Q: What does MS0 give for hafnium germanide (Hf₂Ge) (space group No. 140) (under uniaxial strain of +3% in the [100] direction) (remark: doubtful)?
A: The N(E) within ~0.2 eV of EF is 0.354 states/eV per atom.

Q: What does r²SCAN give for TiV₂C₂N (space group No. 5)?
A: The average volume per atom is 9.1 Å³ per atom.

Q: What does r²SCAN give for Ru2CuNi (space group P4mm)?
A: The average volume per atom is 12.4 Å³ per atom.

As measured, GaSe (R3m) has a band gap of 2.0 eV.
Q: What does HSE06+D3 give for γ-gallium monoselenide?
A: The computed VBM–CBM gap is 1.91 eV.

Q: What does r2SCAN+D3(BJ) give for Zr3RuCd2 (space group P4/mmm)?
A: The average volume per atom is 19.8 Å³ per atom.

Task: estimate the HSE06 result for iron gallium oxide (FeGa₂O₄) (space group No. 164).
Answer: N(E) within ~0.2 eV of EF 0.171 states/eV per atom, degree of spin polarisation around EF -87.42 % and maximum atom-resolved spin moment 3.710 μB

Q: What does HSE06 give for Lu₂ZnIn intermetallic (space group No. 123)?
A: The average volume per atom is 23.3 Å³ per atom.

Task: estimate the r²SCAN result for Ta₃Nb₅Mo₄ intermetallic (space group No. 139).
Answer: formation enthalpy -0.11 eV/atom